A free-standing 2D crystal of ordered In0.5Ga0.5S0.25Se0.75 (Cm) (1 ML) was studied in PBE+D3, where its calculated smallest direct gap equals 1.716 eV.
Within DFT-PBE, antifluorite Li2Te is found to have a volume of 23.1 Å³/atom. Experiment gives it a volume of 22.93 Å³/atom (diffraction).
Within DFT-PBE, Nb2TiC3 (Immm) is found to have a density of states within about 0.2 eV of the Fermi level of 0.332 states/eV per atom.
Within DFT-PBEsol, Hf substituting for Zr in ZrCuSiAs (P4/nmm) (1 in 8) is found to have a substitution energy of 0.33 eV.
The (100) surface of Ag2CuIn (I-4m2) (4.0 Å film) was studied in DFT-PBEsol, where its work function equals 4.28 eV.
Nb3W3C5 (Cm) was studied in PET-MAD-S 1.6 (machine-learned potential), where its volume equals 11.4 Å³/atom.
Within PET-OMat-S (machine-learned potential), the (100) surface of Ta2AsP (Imm2) (8.4 Å film) is found to have a surface energy of 2.33 J/m2.
Within DFT-PBE, S substituting for N (site 3 of 8) in SnGeSi4N8 (Pm) (1 in 16) is found to have a calculated widest gap near the Fermi level of 1.780 eV and a calculated gap between filled and empty levels of 0.000 eV.
Within DFT-PBEsol, Cs2Pd3S4 (Fmmm) is found to have a static dielectric constant of 9.9. In experiments on Cs2Pd3S4 (C2/m), the static permittivity is 8 (approximate value).
Within DFT-HSE06, Sb substituting for Zr in HfZrS4 (P-3m1) (1 in 4) (remark: doubtful) is found to have a calculated widest gap near the Fermi level of 0.554 eV, a net spin moment of the cell of 0.500 μB and a largest spin moment on one atom of 0.075 μB.
Within DFT-PBE, the (110) face of ZnTe (thickness t = 8.7 Å) is found to have an ionization potential of 5.23 eV. Experiment gives the (110) surface of ZnTe (F-43m) an ionisation energy of 5.76 eV ((110) face).
The (100) surface of TiSe (Pnma) (16.0 Å film) was studied in DFT-PBE (remark: doubtful: the cells may differ in a second way, such as a distortion that only some of them made, so their differences needn't come from the stated change), where its density of states within about 0.2 eV of the Fermi level equals 0.817 states/eV per atom.
The (100) surface of AlNO4 (I-4) (6.9 Å film) was studied in PBE0@PBE, where its calculated band gap equals 5.15 eV.
Within DFT (LDA), the (100) face of Al2CO (Ima2) (thickness t = 7.9 Å) (remark: doubtful: it includes the strain energy of another functional's geometry) is found to have a surface energy of 1.74 J/m2.
Within DFT-PBEsol, the (110) surface of BaPbSO6 (F-43m) (8.8 Å film) (remark: doubtful: the cell's symmetry or starting geometry may have kept it from a lower structure) is found to have a surface energy of 0.58 J/m2.
The (001) face of anatase-type ZrO2 (thickness t = 13.5 Å) was studied in DFT-PBE, where its electron affinity equals 2.82 eV. When ZrO2 (phase not stated) is measured, the electron affinity is 2.4 eV.